Within r2SCAN, Sn2GeSiTe8 (Pmmm, #47) is found to have a cell volume per atom of 32.7 A^3/atom.
GaInNi4Mn2 (R-3m, #166) (uniaxial [1-100] strain of -3.6%) was studied in PET-OMat-S (machine-learned potential), where its cell volume per atom equals 12.9 A^3/atom.
Within PBE, Pd2In (P63/mmc) is found to have a cell volume per atom of 17.3 A^3/atom.
La5YO9 (P3m1) was studied in PBE, where its cell volume per atom equals 16.1 A^3/atom.
Within PBEsol, SnPb7S4Se4 (Cmmm, #65) is found to have a cell volume per atom of 26.7 A^3/atom.
Ti2HfO6 (C2, #5) was studied in PET-OMat-S (machine-learned potential), where its cell volume per atom equals 21.4 A^3/atom.
Ti2YLaO6 (P4/mmm, #123) was studied in SevenNet-l3i5 (machine-learned potential), where its cell volume per atom equals 12.1 A^3/atom.
MoNb2Si6 (C222, #21) (biaxially strained by -2.25% in the (001) plane) was studied in PBEsol, where its cell volume per atom equals 13.5 A^3/atom.
delafossite CuLaO2 (R-3m, #166) was studied in revPBE+D3(BJ)+U, where its cell volume per atom equals 17.9 A^3/atom. In the lab, it shows a volume of 18.10 Å³/atom (diffraction).
Within PBE, AlMn3Si (Pm-3m, #221) (at p = 10 GPa) is found to have a cell volume per atom of 14.8 A^3/atom.
Mo2WSi6 (C222, #21) (uniaxial [010] strain of -1.5%) was studied in PET-OMAD-S (machine-learned potential), where its cell volume per atom equals 13.1 A^3/atom.
Within GFN1-xTB (tight binding), Sn3Ge5 (Pm) (at 0.5 GPa) is found to have a cell volume per atom of 27.0 A^3/atom.
NaLiNi4O6 (P-3m1) was studied in SevenNet-0 (machine-learned potential), where its cell volume per atom equals 9.6 A^3/atom.
Co4SiGe3 (R3) (+2% biaxial strain in the (0001) plane) was studied in PBEsol, where its cell volume per atom equals 11.9 A^3/atom.
Within LDA, β-silicon carbide is found to have a cell volume per atom of 10.2 A^3/atom. Experiment gives SiC (F-43m) a volume of 10.35 Å³/atom (diffraction).
ilmenite CdTiO3 (R-3) (-1% biaxial strain in the (0001) plane) was studied in MACE-MPA-0 (machine-learned potential), where its cell volume per atom equals 12.1 A^3/atom. When unstrained CdTiO3 (R-3) is measured, the volume is 11.85 Å³/atom (diffraction).
Within MS2, PtRh (P4/mmm, #123) is found to have a cell volume per atom of 14.3 A^3/atom.
AlRhTi (P3m1, #156) was studied in PBE, where its cell volume per atom equals 15.4 A^3/atom.
CsCl-type TmCd (Pm-3m) was studied in MACE-MPA-0 (machine-learned potential), where its cell volume per atom equals 25.3 A^3/atom. Measurements on it find a volume of 24.21 Å³/atom (diffraction).
wurtzite gallium(III) nitride was studied in PBEsol, where its cell volume per atom equals 11.4 A^3/atom. Experiment gives GaN (P63mc) a volume of 11.52 Å³/atom (diffraction).
Ti4Ca2SrBaO12 (I4/mmm, #139) (biaxially strained by +1% in the (001) plane) was studied in r2SCAN, where its cell volume per atom equals 12.1 A^3/atom.
Pt3W (I4/mmm, #139) (biaxially strained by -0.75% in the (001) plane) was studied in r2SCAN, where its cell volume per atom equals 15.1 A^3/atom.
hafnium dioxide (P42/nmc, #137) was studied in r2SCAN, where its cell volume per atom equals 10.9 A^3/atom. In experiments on HfO2 (P21/c), the volume is 11.53 Å³/atom (diffraction).
Within CHGNet 0.3.0 (machine-learned potential), TiNbVN3 (P3m1) (+0.8% biaxial strain in the (11-20) plane) is found to have a cell volume per atom of 10.0 A^3/atom.
scheelite-type sodium lanthanum tungstate (I-4, #82) was studied in PET-OMat-S (machine-learned potential), where its cell volume per atom equals 14.4 A^3/atom.
Within GFN1-xTB (tight binding), Ge9Si5 (R3m, #160) is found to have a cell volume per atom of 23.5 A^3/atom.
Within PBE+U, TiCaBaO4 (I4mm, #107) is found to have a cell volume per atom of 14.4 A^3/atom.
Within PBE, Sn3HfO8 (P2/m, #10) is found to have a cell volume per atom of 12.7 A^3/atom.
Within MACE-MPA-0 (machine-learned potential), FeCo2Ni3 (C2/m) is found to have a cell volume per atom of 11.1 A^3/atom.
Within MACE-MPA-0 (machine-learned potential), CaPbRu2O6 (I-42m) is found to have a cell volume per atom of 12.3 A^3/atom.
Within optB88-vdW, TlAlSSe (R3m) is found to have a cell volume per atom of 23.0 A^3/atom.
Zr5MgBa4O15 (Cmmm, #65) was studied in MACE-MPA-0 (machine-learned potential), where its cell volume per atom equals 15.1 A^3/atom.